C8H5NiS3Se2 (P21): calculated and measured properties

Volume
- calculated, r2SCAN+rVV10: 14.37 Å³/atom
- expt.: 14.97 Å³/atom (293 K, diffraction)